According to PBEsol, AlB4N5 [I-4] (+4.5% equibiaxial strain in (001), other strain components zero) has a calculated band gap of 3.43 eV.
At the evGW@r²SCAN level, BiSBr [P21/m] (-0.8% biaxial strain in the (100) plane) shows a calculated band gap of 2.64 eV. Experiment gives unstrained BiSBr (Pnma) an optical gap of 1.96 eV (optical absorption).
At the HSE06 level, Al4SbAsBi2 [I-4] (in the Ga4SbAsBi2 lattice) shows a calculated band gap of 1.13 eV.
At the LDA level, Cd3HgS2Se2 [R3m] shows a calculated band gap of 0.00 eV.
At the LDA+U level, Zn2SSe [P3m1] (at 1 GPa) shows a calculated band gap of 1.92 eV.
At the mBEEF level, silver indium telluride (AgInTe2) [P-4m2] shows a calculated band gap of 0.15 eV. In experiments on AgInTe2 (I-42d), the band gap is 0.95 eV (photoconductivity).
According to HSE06, MgSnZn3O5 [Imm2] (remark: doubtful) has a calculated band gap of 0.40 eV.
At the r2SCAN level, InAl3AsSb3 [P3m1] (remark: doubtful: the gap is so narrow that the bands may be crossed or inverted) shows a calculated band gap of 0.08 eV.
According to PBEsol, WMo2Si6 [C222] has a calculated band gap of 0.00 eV.
According to HSE06, Al4AsSb3 [P-4m2] (-2% uniaxial strain parallel to [100]) has a calculated band gap of 1.44 eV.
According to HSE06, In4P2AsSb [P-4m2] has a calculated band gap of 0.56 eV.
According to HSE06, ZrCrGe [I4/mmm] has a calculated band gap of 0.00 eV.
At the r²SCAN+D4+SOC level, KTlS3 [Cmc2_1] (+1.12% shear, axes [001] and [010]) shows a calculated band gap of 0.94 eV.
At the HSE12s level, MgNi2AuN [P4/mmm] shows a calculated band gap of 0.00 eV.
At the r2SCAN level, Cu2InGaSe4 [I-42m] (remark: doubtful: the gap is so narrow that the bands may be crossed or inverted) shows a calculated band gap of 0.12 eV.
At the HISS level, CZTSe (Cu2ZnSnSe4) [I-42m] (-1% (110) biaxial strain) shows a calculated band gap of 1.19 eV. Experimentally, unstrained Cu2ZnSnSe4 (I-4) has a band gap of 1.0 eV (direct).
According to r2SCAN, silver metagermanate (Ag2GeO3) [Cc] has a calculated band gap of 0.88 eV. Measurements on Ag2GeO3 (phase not stated) find a band gap of 1.8 eV.
At the r²SCAN+D3(BJ) level, Ga4Te3Se [Pm] (+4.5% shear, axes [100] and [010]) shows a calculated band gap of 0.62 eV.
According to HISS, cubic boron arsenide [F-43m] (uniaxial [001] strain of +3%, laterally clamped) has a calculated band gap of 1.94 eV. When unstrained BAs (cubic (zinc blende), F-43m) is measured, the band gap is 1.82 eV (single crystal, 300 K, UV-visible absorption).
At the HISS level, Sr2MgAlIn2 [P1] shows a calculated band gap of 0.00 eV.
At the LDA level, AuTeH [P-1] shows a calculated band gap of 0.00 eV.
According to vdW-DF3-opt2, Pb2MgSnTe4 [P4mm] (in the Pb2CdSnTe4 lattice) (remark: doubtful: the gap is so narrow that the bands may be crossed or inverted) has a calculated band gap of 0.10 eV.
According to PBEsol, rock-salt sodium chloride (+2.4% equibiaxial strain in (110), other strain components zero) has a calculated band gap of 4.78 eV. When unstrained NaCl (Fm-3m) is measured, the band gap is 8.6 eV (298 K).
According to GW (G0W0 from HSE06), MgCd2WO6 [R3] (+1.5% shear strain between [0001] and [11-20]) has a calculated band gap of 4.25 eV.
At the HSE06 level, In4GaSb5 [I-4] shows a calculated band gap of 0.34 eV. In experiments on Ga0.2In0.8Sb (alloy, F-43m), the band gap is 0.23 eV (polycrystal, 300 K, electrical and optical).
At the r²SCAN+rVV10 level, In2O2ClBr [Pmm2] shows a calculated band gap of 2.73 eV.
At the PBEsol level, RhCu2Al3 [P-3m1] shows a calculated band gap of 0.00 eV.
According to HSE06, Ga3AlAs4 [R3m] has a calculated band gap of 1.59 eV. In the lab, Ga0.75Al0.25As (alloy, F-43m) shows a band gap of 1.81 eV (film, 300 K, direct, reflectivity).
At the GW (G0W0 from r²SCAN) level, CdZn4Te5 [Imm2] shows a calculated band gap of 2.19 eV.
According to HSE06, RbTaF3 [Pm-3m] (-2.25% (001) biaxial strain) has a calculated band gap of 0.00 eV.
At the HSE06+D3(BJ) level, Zr3S3Se2Te [Cm] shows a calculated band gap of 0.51 eV.
At the HSE06 level, NbSiAs [P4/nmm] (-3% (110) biaxial strain) shows a calculated band gap of 0.00 eV. When unstrained NbSiAs (P4/nmm) is measured, the band gap is 0 eV (a metal, no gap).